| Compound | Space group | Case | Functional | Remark | Result | lab value |
|---|---|---|---|---|---|---|
| hexagonal CaHgSnSe₃ | P-6 | - | PBE | without LO-TO splitting | highest Γ-point phonon frequency 239 1/cm | - |
| cubic C | Fd-3m | - | non-SCC DFTB (tight binding) | - | polycrystalline longitudinal sound velocity 18.61 km s⁻¹; polycrystalline transverse sound velocity 12.49 km s⁻¹; Debye temperature from elastic constants 2277 K | longitudinal speed of sound = 18350 m/s (diamond, 293 K), transverse speed of sound = 12.35 km/s (295 K, Voigt-Reuss-Hill average of measured elastic constants), Debye temperature = 1860 K (diamond, 3-layer polytype, calorimetric, fitted where Cm = half of 3R) |
| trigonal Mg₂HgS₂Se | P3m1 | - | PBEsol | - | elastic stiffness coefficient c13 38.34 GPa; elastic stiffness coefficient c33 84.61 GPa; elastic stiffness coefficient c44 13.76 GPa; polycrystalline Poisson's ratio ν (Hill average) 0.367; polycrystalline longitudinal sound velocity 4.138 km s⁻¹; polycrystalline transverse sound velocity 1.895 km s⁻¹ | - |
| orthorhombic PtNi₂Al₃ | Fmm2 | - | r2SCAN | - | average volume per atom 13.3 A^3/atom | - |
| trigonal Ti₄V₂CN | P-3m1 | - | LDA | - | density of electronic states g(E) within roughly 0.2 eV on either side of the Fermi level 1.115 states/eV per atom | - |
| trigonal La₅YO₉ | P3m1 | (0001) biaxial strain, ε = -2.4% | PW91 | - | calculated band gap E_g 3.71 eV | - |
| tetragonal GaAl₆Sb₇ | I-4m2 | - | PBEsol | - | electron effective mass m* 0.14 m₀ | - |
| Mn2Co3Pt | Cmmm | - | PBEsol | - | density of electronic states g(E) within roughly 0.2 eV on either side of the Fermi level 1.425 states/eV per atom; DOS spin polarization near E_F -0.51 %; maximum atom-resolved spin moment 2.826 Bohr magnetons | - |